Computed values

Calculations on Ga<sub>2</sub>Al<sub>2</sub>PBi<sub>3</sub> (P3m1, no. 156) with PBEsol (remark: without LO-TO splitting) yield a top zone-centre optical mode of 394 cm⁻¹.
With HSE06, we obtain for SnGe<sub>4</sub>C (I-4m2, no. 119) a near-Fermi-level density of states (DOS, window half-width ≈ 0.2 eV) of 0.082 states/eV per atom.
With r²SCAN+rVV10, we obtain for NbPt<sub>2</sub>Se<sub>4</sub>Te<sub>2</sub> (C2/m, no. 12) (using the VPt<sub>2</sub>Se<sub>4</sub>Te<sub>2</sub> cell parameters) (remark: without LO-TO splitting) a top zone-centre optical mode of 203 cm⁻¹.
Calculations on Sc<sub>3</sub>AgGa<sub>2</sub> (P4/mmm, no. 123) with rVV10 yield a near-Fermi-level density of states (DOS, window half-width ≈ 0.2 eV) of 0.816 states/eV per atom.
Calculations on Sc<sub>4</sub>P<sub>3</sub>S (Pm-3m, no. 221) with PBEsol yield a K<sub>0</sub> of 107 GPa.
With AM05, we obtain for Cu<sub>3</sub>Zr<sub>2</sub>TiN<sub>6</sub> (C2/m, no. 12) a near-Fermi-level density of states (DOS, window half-width ≈ 0.4 eV) of 0.646 states/eV per atom.
Calculations on HgSnSe (Cmme, no. 67) (under 1.5 GPa) with r2SCAN yield a near-Fermi-level density of states (DOS, window half-width ≈ 0.2 eV) of 0.121 states/eV per atom.
With HSE06, we obtain for LiTiRhSn (F-43m, no. 216) a calculated lowest direct bandgap of 2.096 eV.
With rVV10, we obtain for Ga<sub>2</sub>Al<sub>2</sub>Te<sub>5</sub>S (Cm, no. 8) a ΔE<sub>mix</sub> vs. Cmc21 GaAlS<sub>3</sub> and Cmc21 GaAlTe<sub>3</sub> of 29.04 meV per atom.
With PBEsol, we obtain for WFe<sub>4</sub> (I4/mmm, no. 139) a K<sub>0</sub> of 238 GPa.
With HSE06, we obtain for dicobalt germanide (Fm-3m, no. 225) a near-Fermi-level density of states (DOS, window half-width ≈ 0.4 eV) of 0.626 states/eV per atom.
With B1WC, we obtain for delafossite silver aluminum oxide (R-3m, no. 166) a calculated energy gap of 2.9 eV. In experiments on it, the band gap is 3.2 eV (3-layer polytype, powder, diffuse reflectance).
Calculations on Zr<sub>3</sub>NiCu<sub>2</sub>Al<sub>3</sub> (P-62m, no. 189) with MACE-MPA-0 (machine-learned potential) yield a minimum optical phonon frequency ω<sub>min</sub> at the Γ point (imaginary modes negative) of 110.2 cm⁻¹.
With PBEsol, we obtain for WPt2Ni2 (C2/m) a Debye temperature Θ<sub>D</sub> from the average sound velocity of 361.7 K.
Calculations on copper trifluoride (C2/m, no. 12) ((001) in-plane biaxial strain of -2.4%, no out-of-plane cell relaxation) with PBEsol+D3(BJ) yield a largest local magnetic moment (spin contribution) of 1.010 μB.
Calculations on CdI2-type tin(IV) selenide (under 2 GPa) with PET-MAD-S 1.6+D3(BJ) (machine-learned potential) yield a direction-averaged lattice contribution to the thermal conductivity at 300 K of 6.090 W/m·K, a phonon thermal conductivity κ<sub>ph</sub> in the plane normal to c at 300 K of 8.001 W/m·K, a κ<sub>L</sub>,c(300 K) of 2.267 W/m·K and an average κ<sub>L</sub> at 300 K (isotopically pure) of 6.216 W/m·K. When SnSe2 (P-3m1) at ambient pressure is measured, the thermal conductivity is 0.9 W/(m K) (single crystal, along c, 300 K, laser flash) and the thermal conductivity is 6.9 W/(m K) (single crystal, in the basal plane, 300 K, laser flash).
Calculations on MgPt<sub>6</sub>Si (P4/mmm, no. 123) with r2SCAN yield a volume of 15 A^3/atom.
Calculations on Ta<sub>2</sub>Ti<sub>2</sub>CN (P-3m1, no. 164) with HSE06 yield a minimum optical phonon frequency ω<sub>min</sub> at the Γ point (imaginary modes negative) of 98.76 cm⁻¹.
Calculations on Pb<sub>2</sub>Sn<sub>2</sub>S<sub>3</sub>Se (R-3m, no. 166) with PET-OMAD-S (machine-learned potential) yield an enthalpy of formation of -0.5 eV atom⁻¹.
Calculations on Mo<sub>2</sub>NiRh (Cmmm, no. 65) with LDA yield an enthalpy of formation of -0.1 eV atom⁻¹.
Calculations on Li<sub>4</sub>CuNCl<sub>2</sub> (Immm, no. 71) with PET-OMat-S (machine-learned potential) yield a G<sub>VRH</sub> of 20.70 GPa, an isotropic Young's modulus in the Voigt–Reuss–Hill (VRH) scheme of 52.37 GPa, a Poisson's ratio (Voigt–Reuss–Hill average) of 0.265, a longitudinal wave speed c<sub>L</sub> in a polycrystal of 5.299 km/s, a transverse acoustic velocity v<sub>T</sub> in polycrystalline form of 2.995 km/s and a Debye temperature Θ<sub>D</sub> from the average sound velocity of 394.8 K.
Calculations on Ga<sub>5</sub>Sb<sub>3</sub>Se<sub>3</sub> (Pmm2, no. 25) with r2SCAN yield a harmonic average of the effective mass of holes over crystal directions of 0.206 m_e.
Calculations on Mg<sub>3</sub>AlGaS<sub>6</sub> (R3m, no. 160) with r2SCAN yield a harmonic average of the effective mass of holes over crystal directions of 0.877 m_e.
Calculations on L12 TiCo<sub>3</sub> (Pm-3m, no. 221) (biaxial ε<sub>∥</sub> = +0.75%, (001) plane) with SOGGA (remark: without LO-TO splitting) yield a top zone-centre optical mode of 303 cm⁻¹.
With LDA+SOC, we obtain for GeGaAsS (P3m1) a calculated lowest direct bandgap of 0.736 eV.
With HISS, we obtain for β-silver tetraiodocadmate (I-42m, no. 121) ((100) in-plane biaxial strain of +2.4%, no out-of-plane cell relaxation) a calculated energy gap of 3.4 eV.
With PBEsol, we obtain for CaNa2SiSTe3 (Cm) a volume of 27 A^3/atom.
With r²SCAN+rVV10, we obtain for La<sub>5</sub>YO<sub>9</sub> (P3m1, no. 156) an enthalpy of formation of -3.7 eV atom⁻¹.
Calculations on Cs2RbNa3As2 (R-3m) with r²SCAN+SOC (remark: doubtful) yield a harmonic average of the effective mass of holes over crystal directions of 2.121 m_e.
Calculations on calcium zirconium oxide (R-3, no. 148) with r2SCAN (remark: without LO-TO splitting) yield a top zone-centre optical mode of 654 cm⁻¹.
Calculations on CaYAgSSe2 (Cmcm) with PBEsol yield an enthalpy of formation of -1.5 eV atom⁻¹.
With r2SCAN, we obtain for Ga<sub>3</sub>Al<sub>2</sub>NSb<sub>4</sub> (R3m, no. 160) a near-Fermi-level density of states (DOS, window half-width ≈ 0.2 eV) of 0.114 states/eV per atom.